First-principles data

When BaLa2Sn3O10 (P4/mmm) is calculated with HSE06, the net spin moment is 0.00 μB per atom.
We ran r2SCAN+rVV10 on AuAgCs2I4 (Cm) and found that its formation energy from the elements is -0.94 eV per atom.
We ran r2SCAN on GaPtZr (F-43m) and found that its hyperbolic bandwidth is 0.00 eV, its CIE 1976 a,b chroma is 11, its L* value is 72, its CIELAB a* is 0.00, its yellowness (b*) is -11 and its minimum plasma frequency over polarization directions is 2.62 eV.
When BaMnSbF (P4/nmm) is measured, the ordered moment is 3.66 μB (tetragonal ZrCuSiAs-type, for Mn, 4 K, neutron powder diffraction). When BaMnSbF (P4/nmm) is calculated with r2SCAN+rVV10, the max. atomic moment is 4.17 μ_B, the J_s is 0.00 T and the E(lowest non-FM order) − E(FM) is -328 meV per magnetic atom.
When MgSc2Te4 (Fd-3m) is calculated with r2SCAN, the formation energy from the elements is -1.33 eV per atom.
We ran r2SCAN on PdMg2H6 (Fm-3m) and found that its V/N is 8.0 Å3/atom.
When LuSi (Cmcm) is calculated with r2SCAN, the net spin moment is 0.00 μB per atom.
We ran r2SCAN on Ir5TiMg2B2 (P4/mbm) and found that its V/N is 13.2 Å3/atom.